First-principles data

zinc-blende InSb (F-43m), (110) surface, 11.7 Å film by PET-OMAD-S+D3(BJ) (machine-learned potential) => surface energy σ 0.65 J/m^2
WMo₃N₄ (112̄0) (No. 187), 4.3 Å film by GGA-PBEsol => near-Fermi-level density of states (DOS, window half-width ≈ 0.2 eV) 0.481 states/eV per atom
HfZrCN (112̄0) (No. 160), 9.7 Å film by GGA-PBEsol => surface energy σ 3.40 J/m^2
Ag₂BiO₃ (No. 7), Hg dopant on an Ag site (site 1 of 4), 1 in 8 by PBE+D3(BJ) (remark: doubtful: it includes the strain energy of another functional's geometry) => energy of substitution -0.23 eV
Sr₂NbTiO₆ (No. 123) by RPBE => near-Fermi-level density of states (DOS, window half-width ≈ 0.4 eV) 0.197 states/eV per atom
C54 titanium digermanide (100) (No. 70), 3.7 Å film by MACE-MPA-0 (machine-learned potential) => surface energy σ 1.36 J/m^2
Pb₂SSe (112̄0) (No. 156), 10.1 Å film by GGA-PBEsol => CBM depth below vacuum 3.04 eV
HfIn2N3 (Immm) by GGA-PBE => theoretical energy gap 0.00 eV
NaKH2 (P4/mmm) by MACE-MPA-0 (machine-learned potential) => elastic constant C44 13.55 GPa, Poisson's ratio (Voigt–Reuss–Hill average) 0.214, aggregate compressional wave velocity VP 5.241 km s⁻¹, S-wave velocity of the polycrystalline material 3.161 km s⁻¹, Debye temperature from elastic wave velocities 392.0 K
NiCu₂ (010) (No. 71), 3.6 Å film by GGA-PBE => surface energy σ 1.71 J/m^2
Ga₈P₇As (No. 216) by GGA-PBE => unit-cell edge length a 11.07 Å
MgCd₂Se₃ (No. 186) by HSE06@PBE => theoretical energy gap 1.79 eV
Fe₂Co (100) (No. 69), 5.6 Å film by DFT-LDA => net magnetic moment μ 2.34 μB/atom
In3Ga3S2Se4 (Cm) by PBE+D3(BJ) => me* 0.11 mₑ
Ge5C (I-4m2), Al substituting for C, 1 in 5 by r2SCAN meta-GGA => near-Fermi-level density of states (DOS, window half-width ≈ 0.4 eV) 0.138 states/eV per atom
NaInF4 (R-3m), (11-20) surface, 7.8 Å film by HSE06@PBE => CBM depth below vacuum 3.68 eV
IrPtCu₂Al₈ (No. 89) by GGA-PBEsol => near-Fermi-level density of states (DOS, window half-width ≈ 0.4 eV) 0.376 states/eV per atom, frequency of the highest optical mode at Γ in the computed cell 342.6 cm⁻¹, enthalpy of mixing ΔH_mix from the I422 end members PtCuAl₄ and IrCuAl₄ -1.750 meV/atom
CdZn₃S₃Se (No. 8) by r2SCANh+D4 => theoretical largest gap near EF 2.660 eV, theoretical energy gap between occupied and unoccupied states 2.660 eV
Hf₃Ti₂Ga₃ (No. 193), neutral vacancy on the Ti sublattice, 32-atom cell by GGA-PBEsol => near-Fermi-level density of states (DOS, window half-width ≈ 0.4 eV) 0.934 states/eV per atom
Li₅Cl₄Br (No. 139), neutral Br-on-Cl antisite defect (site 1 of 2), 50-atom cell, from the pure elements by GGA-PBE (remark: doubtful: it includes the strain energy of another functional's geometry) => formation enthalpy 0.55 eV
ScAlN₂ (112̄0) (No. 187), 5.2 Å film by DFT-LDA => surface energy σ 1.70 J/m^2
anatase HfO2 (I41/amd) by MACE-MPA-0+D3(BJ) (machine-learned potential) => mean atomic volume 14.1 Å^3/atom; vs experiment: HfO2 (P21/c): volume 11.53 Å³/atom (diffraction)
Ge₇Si₅ (No. 146) by GFN1-xTB (tight binding) => incompressibility 75 GPa
cubic lithium sulphide (110), 10.1 Å film by r2SCAN meta-GGA => CBM depth below vacuum 1.68 eV